Simulation summary

r2SCAN+rVV10 run on HfNH (space group R-3m) finished: enthalpy of formation = -1.3 eV/atom
DFT-r2SCAN run on Ho2Pt intermetallic (space group Pnma) finished: enthalpy of formation = -1.1 eV/atom
DFT-PBE run on strontium gold silicide (SrAu2Si2) (space group I4/mmm) finished: enthalpy of formation = -0.5 eV/atom
DFT-r2SCAN run on Ca3Pd intermetallic (space group Pnma) finished: enthalpy of formation = -0.4 eV/atom
DFT-r2SCAN run on RaAl3 intermetallic (space group Cmcm) finished: enthalpy of formation = -0.1 eV/atom
DFT-r2SCAN run on Nb5Ge3B (space group P63/mcm) finished: enthalpy of formation = -0.6 eV/atom
DFT-PBE run on γ-TiAl (space group P4/mmm) finished: enthalpy of formation = -0.4 eV/atom [experiment: formation enthalpy -72.7 kJ/mol]
DFT-r2SCAN run on LuNiSn intermetallic (space group Pnma) finished: enthalpy of formation = -0.7 eV/atom
r2SCAN+rVV10 run on Rb2AgSbCl6 (space group R-3) finished: enthalpy of formation = -1.5 eV/atom
r2SCAN+rVV10 run on PbGeS3 (space group P21/c) finished: enthalpy of formation = -0.5 eV/atom
DFT-r2SCAN run on YAcF6 (space group P-6) finished: enthalpy of formation = -4.5 eV/atom
DFT-r2SCAN run on Li5O2(OH) (space group P21) finished: enthalpy of formation = -1.8 eV/atom
DFT-r2SCAN run on palladium boride (Pd9B) (space group Cm) finished: enthalpy of formation = -0.1 eV/atom
DFT-r2SCAN run on sodium barium vanadium nitride (Na2BaV4N8) (space group P4mm) finished: enthalpy of formation = -0.9 eV/atom
r2SCAN+rVV10 run on Hg2P3Cl (space group C2/c) finished: enthalpy of formation = -0.3 eV/atom
vdW-DF3-opt2 run on La3Te2Br2 (space group R-3m) finished: enthalpy of formation = -1.7 eV/atom
DFT-r2SCAN run on lutetium osmium boride (LuOs3B2) (space group P6/mmm) finished: enthalpy of formation = -0.4 eV/atom
DFT-r2SCAN run on tungsten nickel silicide (WNiSi) (space group Cmcm) finished: enthalpy of formation = -0.4 eV/atom
r2SCAN+rVV10 run on Cs2GeI4 (space group Fmm2) finished: enthalpy of formation = -1.2 eV/atom
r2SCAN+rVV10 run on cesium mercury fluoride (Cs2HgF4) (space group I4/mmm) finished: enthalpy of formation = -2.5 eV/atom
DFT (LDA) run on RbNaHfF6 (space group P-1) finished: enthalpy of formation = -3.6 eV/atom
DFT-r2SCAN run on K2MoO4 (space group C2/m) finished: enthalpy of formation = -2.3 eV/atom [experiment: formation enthalpy -1497.9 kJ/mol, or -2.2178 eV/atom]
DFT-r2SCAN run on In2Ge3Te3O18 (space group P321) finished: enthalpy of formation = -1.3 eV/atom
r2SCAN+rVV10 run on B2S2O9 (space group C2) finished: enthalpy of formation = -1.8 eV/atom
DFT-r2SCAN run on EuCo2Al9 intermetallic (space group P6/mmm) finished: enthalpy of formation = -0.4 eV/atom
DFT-PBE run on Ba3GeO (space group Pm-3m) finished: enthalpy of formation = -1.3 eV/atom
optB86b-vdW run on zirconium tin selenide (ZrSnSe4) (space group P2/m) finished: enthalpy of formation = -0.8 eV/atom
DFT-r2SCAN run on ZrNiAl intermetallic (space group P-62m) finished: enthalpy of formation = -0.7 eV/atom
DFT-PBEsol run on TaVO5 (space group P4/nmm) finished: enthalpy of formation = -2.6 eV/atom
DFT-r2SCAN run on Ti2CH (space group P3m1) finished: enthalpy of formation = -0.8 eV/atom
r2SCAN+rVV10 run on strontium chloride (SrCl2) (space group P-421m) finished: enthalpy of formation = -2.9 eV/atom [experiment: SrCl2 (Fm-3m): formation enthalpy -828 kJ/mol, or -2.86 eV/atom (standard enthalpy, from Born-Haber cycle data)]
DFT-r2SCAN run on Ca3AsN (space group Pnma) finished: enthalpy of formation = -1.3 eV/atom